First-principles data

GFN1-xTB (tight binding) gives orthorhombic Ga4Al2P5As [Pmm2] a volume per atom of 22.2 Å^3/atom.
PBE+D3(BJ) predicts that WS2 [P-3m1] has a volume per atom of 17.3 Å^3/atom. In experiments on WS2 (R3m), the volume is 17.74 Å³/atom (diffraction).
GGA-PBE predicts that TaNbCN [R3m] has a volume per atom of 11.1 Å^3/atom.
GGA-PBEsol predicts that L10 FePt [P4/mmm] has an ωp ∥ c of 6.130 eV, a directionally averaged resistivity–mean free path product of 7.645 10⁻¹⁶ Ω m², a basal-plane ρλ of 6.830 10⁻¹⁶ Ω m² and a c-axis resistivity–mean free path product of 10.04 10⁻¹⁶ Ω m².
PET-OMat-S (machine-learned potential) gives rhombohedral Ti2NP [R-3m] a lowest optical phonon frequency at Γ (imaginary shown as negative) of 209.8 cm-1.
PBE0 gives orthorhombic AsSbO4 [Pnna] a calculated Eg (direct) of 4.226 eV.
LDA gives Hf2PtS2Se4 [P3m1] (remark: doubtful: the gap is so narrow that the bands may be inverted) an electron band mass of 0.45 m0.
Tersoff (force field) predicts that rhombohedral Ge13Si [R3m] (-1.5% biaxial strain in the (10-10) plane) has a strain energy of 5.766 meV/atom and an average in-plane stress (tensile positive) of -2.806 GPa.